formula	space group	system	experiment	method	remark	result
Mn2SiWO7	Cm	-	-	PET-OMat-S (machine-learned potential)	-	bulk modulus 96 GPa
vacancy-ordered double perovskite PtCs$_{2}$Cl$_{6}$	-	biaxial ε$_{∥}$ = +1.5%, (001) plane	-	DFT (PBEsol)	-	static dielectric constant 5.7
GaIn$_{3}$Sc$_{2}$N$_{6}$	P4mm, no. 99	-	-	PET-OMAD-S (machine-learned potential)	without LO-TO splitting	highest zone-center phonon frequency 692 cm-1
Hf$_{5}$CN$_{4}$	R$\bar{3}$m, no. 166	-	-	SevenNet-0 (machine-learned potential)	-	bulk modulus 267 GPa
InAl5N6	P3m1	+1.8% shear strain between [0001] and [11-20]	-	DFT (PBEsol)	-	mean distance to the nearest neighbour 1.907 Å; shortest distance from N to its first shell of neighbours 1.876 Å; longest distance from N to its first shell of neighbours 2.060 Å
ZrSi5N8	I-4	-	-	GFN1-xTB (tight binding)	-	elastic constant C33 241.9 GPa; elastic constant C44 74.86 GPa
Pb2SSe	P4/nmm	-1.5% biaxial strain in the (001) plane	-	PET-MAD-S 1.6 (machine-learned potential)	-	volume 27.4 Å³/atom
Al2SeS	R3m	at 3 GPa	-	PBE+D3(BJ)	-	hole mass (harmonic mean over directions) 0.421 m_e
TiO2(B)	C2/m	-	TiO2 (P42/mnm): Poisson's ratio 0.276 (Hill average of measured elastic constants); TiO2 (phase not stated): Young's modulus 283 GPa (298 K, isotropic average from single-crystal elastic constants); TiO2 (rutile, P42/mnm): shear modulus 115 GPa, longitudinal speed of sound 9.26 km/s (polycrystal, Hill average from single-crystal data), transverse speed of sound 5.04 km/s (isotropic polycrystalline average)	GFN1-xTB (tight binding)	-	shear modulus (Hill average) 66.50 GPa; Young's modulus (Hill average) 172.6 GPa; Poisson's ratio (Hill average) 0.297; longitudinal speed of sound in a polycrystal 7.428 km/s; transverse speed of sound in a polycrystal 3.989 km/s
AlCoMo$_{2}$	F$\bar{4}$3m, no. 216	lattice fixed to that of Cr$_{2}$CoAl	-	PW91	-	mean Fermi velocity 3.103 10⁵ m/s; largest spin moment on one atom 0.000 μB
CoFe$_{7}$	Immm, no. 71	(001)-plane biaxial strain: +1%, cell clamped out of plane	-	DFT (PBEsol)	-	density of states within about 0.2 eV of the Fermi level 0.820 states/eV per atom; spin polarisation near the Fermi level 33.98 %; largest spin moment on one atom 2.526 μB; energy relative to the unstrained cell 3.287 meV/atom; mean in-plane stress, positive in tension 4.714 GPa
GaAlNAs	Cm, no. 8	Cm configuration, 56% heteroatomic pairs	-	r²SCAN+rVV10	doubtful: it includes the strain energy of another functional's geometry	energy relative to the Cm order with 67% unlike pairs -25.23 meV/atom
ScIn2AlO6	R3	-	-	vdW-DF-C09	-	hole mass (harmonic mean over directions) 1.601 m_e; shear modulus (Hill average) 74.35 GPa; Young's modulus (Hill average) 195.7 GPa; elastic constant C11 313.3 GPa; elastic constant C12 161.0 GPa
cubic diamond (C)	-	-	band gap 5.45 eV (diamond, undoped)	LDA (VWN)	-	computed band gap 4.09 eV
Ge2BiSbTe5	R3m	-	-	DFT (PBE)	doubtful: it includes the strain energy of another functional's geometry	formation energy -0.12 eV/atom
ZrHfPb$_{2}$O$_{6}$	P4/mmm, no. 123	lattice fixed to that of Pb$_{2}$HfTiO$_{6}$	-	DFT (PBE)	-	mean electron effective mass 0.26 m_e